{"formula": "Mg2Ni3O10H4", "sg": "P1, No. 1", "case": "non-spin-polarized", "xc": "r²SCAN", "shear modulus [GPa]": 99, "Young's modulus [GPa]": 245}
{"formula": "AgAs2P2Br", "sg": "P-1, No. 2", "xc": "r²SCAN", "net moment [μB per atom]": 0.00}
{"formula": "ZnNa2H4", "sg": "Fddd, No. 70", "xc": "r²SCAN", "energy of formation [eV per atom]": -0.23}
{"formula": "Ba3P2S8", "sg": "R-3m, No. 166", "xc": "r2SCAN+rVV10", "energy of formation [eV per atom]": -1.48}
{"formula": "Nb2MnS4", "sg": "Cc, No. 9", "xc": "r2SCAN+rVV10", "volume [Å³ per atom]": 17.6}
{"formula": "NiVF8", "sg": "C2/m", "xc": "r2SCAN+U", "net moment [μB per atom]": 0.00}
{"formula": "LiLuO2", "sg": "I41/amd", "xc": "PBE0", "energy of formation [eV per atom]": -3.03}
{"formula": "Be2PO2F5", "sg": "C2, No. 5", "xc": "PBE", "volume [Å³ per atom]": 25.8}
{"formula": "Li4PbSnS4", "sg": "P3m1", "xc": "DD-r2SCANH with spin-orbit coupling", "excess of the least direct gap over the band gap by DD-r2SCANH [eV]": 0.00}
{"formula": "LuTiO3Cl", "sg": "C2/m", "xc": "PBE", "net moment [μB per atom]": 0.00}
{"formula": "FeGe2", "sg": "I4/mcm", "case": "compare: elements", "xc": "RPBE", "volume in RPBE [Å³ per atom]": 14.80, "formation energy in RPBE [eV per atom]": -0.024, "largest moment on an atom in RPBE [μB]": 1.66}
{"formula": "Pd3F10", "sg": "C2/m, No. 12", "xc": "r²SCAN", "volume [Å³ per atom]": 14.1}
{"formula": "NiF3", "sg": "C2/m", "xc": "r2SCAN+U", "density [g/cm³]": 3.18}
{"formula": "AlOCl", "sg": "Pmmn, No. 59", "xc": "r2SCAN+rVV10", "volume [Å³ per atom]": 14.7, "measured": "volume = 16.71 Å³/atom (diffraction)"}
{"formula": "NbOsK2O6", "sg": "Fm-3m, No. 225", "xc": "r²SCAN", "volume [Å³ per atom]": 12.2}
{"formula": "(PCl3)(POBr3)", "sg": "P-1", "xc": "r2SCAN+D4", "calculated band gap [eV]": 3.34}
{"formula": "α-P3N5", "sg": "C2/c, No. 15", "xc": "r²SCAN", "density [g/cm³]": 2.74, "energy above competing phases [meV/atom]": -158, "cohesive energy [eV/atom]": 4.68, "measured": "P3N5 (α): density = 2.77 g/cm³"}
{"formula": "Fe2BaO4", "sg": "I-4, No. 82", "xc": "r2SCAN+U", "density [g/cm³]": 4.30, "energy above competing phases [meV/atom]": 42, "measured": "Fe2BaO4 (hexagonal, P63/mmc): density = 4.78 g/cm³ (298 K, X-ray)"}
{"formula": "Hg3Pb7S10", "sg": "C2/m, No. 12", "xc": "r2SCAN+rVV10", "energy of formation [eV per atom]": -0.53}
{"formula": "FeHf5Te2", "sg": "I4/mcm, No. 140", "xc": "r2SCAN+rVV10", "net moment [μB per atom]": 0.29}
{"formula": "Np2AsTe", "sg": "R-3m, No. 166", "xc": "PBE", "largest atomic moment [μB]": 3.69, "magnetisation [T]": 0.00, "size of the spin polarisation at Fermi level [%]": 0.0, "lead of parallel spins over the best other order [meV per magnetic atom]": -4}
{"formula": "Sr3NiTaO7", "sg": "Cmcm", "case": "double counting: following, kelvin: 600", "xc": "PBEsol+DMFT at 600 K", "magnetic ions' share of the states at the poorer edge of that gap [%]": 0.0}
{"formula": "VMg4O5", "sg": "I4/m, No. 87", "xc": "r2SCAN+U", "bulk modulus [GPa]": 171}
{"formula": "Li2GeAs2", "sg": "C2/c", "xc": "r²SCAN", "net moment [μB per atom]": 0.00}